According to r2SCAN meta-GGA, CuCo$_{4}$Y (#187) has a formation energy of -0.04 eV/atom. At the DFT (PBE) level, Cs2SiS3 (C2/m) shows a formation energy of -1.17 eV/atom. At the r2SCAN meta-GGA level, Ru9Zn7Sb8 (Fm-3m) shows a formation energy of -0.22 eV/atom. According to DFT (PBE), SnPt$_{2}$Tb$_{2}$ (#127) has a formation energy of -1.12 eV/atom. At the r²SCAN+U level, MnRbF$_{4}$ (#127) shows a formation energy of -2.94 eV/atom. At the r2SCAN meta-GGA level, Li$_{2}$Si$_{2}$O$_{5}$ (#13) shows a formation energy of -2.83 eV/atom. In experiments on Li2Si2O5 (phase not stated), the formation enthalpy is -602.5 kcal/mol (298 K). At the DFT (PBE) level, ordered Cs$_{0.75}$Li$_{0.25}$Pb (#63) shows a formation energy of -0.23 eV/atom. At the DFT (PBE) level, Au$_{3}$PtRbCs$_{4}$ (#194) shows a formation energy of -0.18 eV/atom. According to r²SCAN+U, WVBa$_{2}$O$_{6}$ (#123) has a formation energy of -2.81 eV/atom. At the r²SCAN+rVV10 level, GaMgSbTe (#160) shows a formation energy of -0.55 eV/atom. At the r²SCAN+U+rVV10 level, NaMn$_{2}$O$_{4}$H (#7) shows a formation energy of -1.85 eV/atom. At the r²SCAN+rVV10 level, ordered ZnSe$_{0.5}$S$_{0.5}$ (#115) shows a formation energy of -0.89 eV/atom. According to r2SCAN meta-GGA, AlIr$_{2}$Ca$_{2}$ (#15) (spin polarization neglected) has a formation energy of -0.68 eV/atom. According to HSE06 hybrid DFT, KCuO2 (Cmcm) has a formation energy of -0.97 eV/atom. At the r2SCAN meta-GGA level, Au$_{3}$Gd (#59) shows a formation energy of -0.72 eV/atom. At the r²SCAN+rVV10 level, Nb$_{3}$Sb$_{2}$Te$_{5}$ (#217) shows a formation energy of -0.50 eV/atom. According to r²SCAN+U, Ca3Mn2O7 (I4/mmm) has a formation energy of -2.67 eV/atom. According to r2SCAN meta-GGA, Fe$_{2}$Li$_{11}$N$_{7}$ (#5) has a formation energy of -0.45 eV/atom. At the r²SCAN+D4 level, N$_{2}$IO$_{6}$Br (#1) shows a formation energy of -0.16 eV/atom. At the r²SCAN+U level, Ni$_{5}$O$_{12}$S$_{2}$ (#12) shows a formation energy of -1.17 eV/atom. According to r2SCAN meta-GGA, AuNaSb (#63) has a formation energy of -0.39 eV/atom. According to r2SCAN meta-GGA, AlBe$_{2}$F$_{7}$ (#166) has a formation energy of -3.63 eV/atom. According to r²SCAN+U, Rb3NiF6 (C2/m) has a formation energy of -2.63 eV/atom. At the r²SCAN+rVV10 level, CaNaPO$_{4}$ (#156) shows a formation energy of -2.81 eV/atom. Experimentally, CaNaPO4 (beta, orthorhombic low-temperature phase, Pna21) has a formation enthalpy of -2018 kJ/mol (powder, 298.15 K, acid-solution calorimetry in 5 N HCl).